Simulation summary

Calculations on CrB-type ZrNi with AM05 yield a lattice parameter along the a axis of 3.252 angstrom, a lattice constant b of 9.876 angstrom and a lattice parameter c of 4.024 angstrom. In the lab, ZrNi (Cmcm) shows a = 3.262, b = 9.972, c = 4.103 Å (orthorhombic Cmcm, 300 K, powder XRD, on the paper's own axes). Calculations on CdI2-type ZrSe2 with r2SCAN yield a lattice parameter along the a axis of 3.808 angstrom. In experiments on it, a = 3.77 Å (CdI2 type). With HSE06+D3, we obtain for Li2PbGeS4 [I-42m] a lattice parameter along the a axis of 6.427 angstrom and a lattice parameter c of 7.620 angstrom. Experimentally, it has a = 6.522, c = 7.76 Å. Calculations on tetragonal scheelite BiVO4 [I4_1/a] with BEEF-vdW yield a lattice parameter along the a axis of 5.187 angstrom and a lattice parameter c of 11.858 angstrom. As measured, BiVO4 (I41/a) has a = 5.147, c = 11.722 Å (tetragonal scheelite type). With vdW-DF2, we obtain for LiSrAl3N4 [P-1] a lattice parameter along the a axis of 5.949 angstrom, a lattice constant b of 7.605 angstrom, a lattice parameter c of 10.082 angstrom, an angle between the b and c axes of 83.88 deg, a crystallographic angle β of 76.94 deg and a unit cell angle ∠(a, b) of 79.67 deg. With HSE06, we obtain for berthierite (FeSb2S4) a lattice parameter along the a axis of 11.660 angstrom, a lattice constant b of 3.768 angstrom and a lattice parameter c of 14.681 angstrom. Experimentally, it has a = 11.401, b = 3.758, c = 14.148 Å (diffraction, on the paper's own axes). With BEEF-vdW, we obtain for cubic ZrO2 [Fm-3m] a lattice parameter along the a axis of 5.132 angstrom. Experimentally, ZrO2 (Fm-3m) has a = 5.117 Å (cubic fluorite). With HSE06+D3, we obtain for α-Mg3Bi2 [P-3m1] a lattice parameter along the a axis of 4.565 angstrom and a lattice parameter c of 7.198 angstrom. In the lab, Mg3Bi2 (P-3m1) shows a = 4.675, c = 7.416 Å (α (low-temperature), La2O3 type).